Calculated properties

ordered Ge0.125Si0.875 (space group P-43m) | the study of doping limits (r²SCAN, against HSE06's band edges) | E_CBM − E_pin for n-type doping -1.45 eV | p-type doping limit relative to the valence band maximum -1.45 eV
LiMgN (space group Pnma) | r²SCAN+rVV10 | magnetic moment per atom 0.00 μB per atom
Ba2SrIrO6 (space group C2/m), (010) surface | r²SCAN | molecular H2 adsorption energy (DFT, r2SCAN) -0.17 eV
CaCdO2 (space group Pnma) | r²SCAN | formation energy from the elements -2.16 eV per atom
(010)-oriented ordered Sc3.5In1.5N surface (space group Cmmm) | r²SCAN | γ_surf 0.82 J/m2
LiCaNi2Ge2 (space group P-3m1), (0001) surface | PET-MAD, on structures that it relaxed and DFT didn't (remark: on the Ca side of (0001), next to Ca and Ni) | machine-learned force field (MLFF) energy of side-by-side H2 dissociation products at MLFF-optimized geometries -0.73 eV
BiTaO4 (space group Pnna), neutral O vacancy, O-rich | r²SCAN | formation enthalpy 4.39 eV
CaPd3O4 (space group Pm-3n), neutral Vac_{O}, O-rich | r²SCAN | formation enthalpy 3.36 eV
rock-salt LuBi (space group Fm-3m) | r²SCAN | calculated Eg 0.00 eV; vs experimental value: band gap 0 eV (metallic, no gap)
Hf6CO (space group P-31c) | r²SCAN | magnetic moment per atom 0.00 μB per atom
In8Al16N23 (space group P3m1), no spin | r²SCAN | cell volume per atom 12.2 Å³ per atom
Zn2AlO2N (space group Cmc21) | r²SCAN | formation energy from the elements -1.67 eV per atom
Lu3SbO7 (space group Cmcm) | r²SCAN | shear modulus G 99 GPa | elastic modulus 251 GPa
ordered Cs0.5Li0.5Cl (space group P4/nmm), H_{i} | r²SCAN, against HSE06's band edges | EC − ED 2.85 eV | depth ΔE of the deepest defect level from the closer of Ec and Ev 2.85 eV | energy of the defect's acceptor level (E_VBM = 0) 3.64 eV | ΔE_form(H_i, q = +1) at the VBM -0.96 eV
KNaTiO3 (space group C2/c), neutral O vacancy | r²SCAN with the RPA's correction | RPA-corrected oxygen vacancy formation energy 6.11 eV
(110)-oriented MoPt2 surface (space group Immm) | RPBE | γ_surf 1.75 J/m2
spinel Ge3N4 | r²SCAN | formation energy from the elements -0.04 eV per atom; vs experimental value: Ge3N4 (phase not stated): formation enthalpy -65.3 kJ/mol, or -0.0967 eV/atom (298 K)
MgIn8Ga16Al6TeO48 (space group C2), no spin | r²SCANh | calculated Eg 2.62 eV
Sb5Se5S2 (space group C2/m), (31-1) surface | r²SCAN+D4 | WF 4.18 eV
RhAuSn2 (space group P-3m1) | r²SCAN+rVV10 | density ρ 10.92 g/cm³ | energy relative to competing phases -19 meV atom⁻¹ | E_coh per atom 4.44 eV per atom | density of states at the Fermi level 0.39 per eV per atom
Sc3MgPt2 (space group Pmc21) | r²SCAN | cell volume per atom 20.0 Å³ per atom
AlVO4 (space group P-1) | HSE | cell volume per atom 11.8 Å³ per atom
Gd3AlO (space group P4/mbm) | r²SCAN | calculated Eg 0.00 eV
Cr3AlB4 (space group Pmmm) | r²SCAN | formation energy from the elements -0.38 eV per atom
(332)-oriented Hf2Ag surface (space group I4/mcm) | r²SCAN+rVV10 | WF 4.13 eV
Sb3AsS6 (space group Pmc21) | r²SCAN+D4 | shear modulus G 16 GPa | elastic modulus 39 GPa
IrPt2 (space group P-3m1), interstitial B | r²SCAN | binding energy of an extra boron atom to the host lattice 0.06 eV | ΔV_rel(B_i) 9.2 Å^3 | change in the cell's net magnetic moment due to a single boron interstitial 0.00 μB
AgCuCdSiS4 (space group I-4) | r²SCAN | calculated minimum direct energy gap 1.27 eV
(210)-oriented CuCrTeO6 surface (space group P42nm) | r²SCAN+U | γ_surf 0.93 J/m2
Ba2TaNb4O9 (space group P4/mmm) | r²SCAN | shear modulus G 117 GPa | elastic modulus 293 GPa
Ag3PS4 (space group Pmn21) | r²SCAN | cell volume per atom 21.5 Å³ per atom; vs experimental value: volume 21.32 Å³/atom (diffraction)
MnTa2Se6 (space group C2/m) | r²SCAN+rVV10 | density ρ 7.44 g/cm³ | energy relative to competing phases 30 meV atom⁻¹ | E_coh per atom 4.84 eV per atom | density of states at the Fermi level 0.39 per eV per atom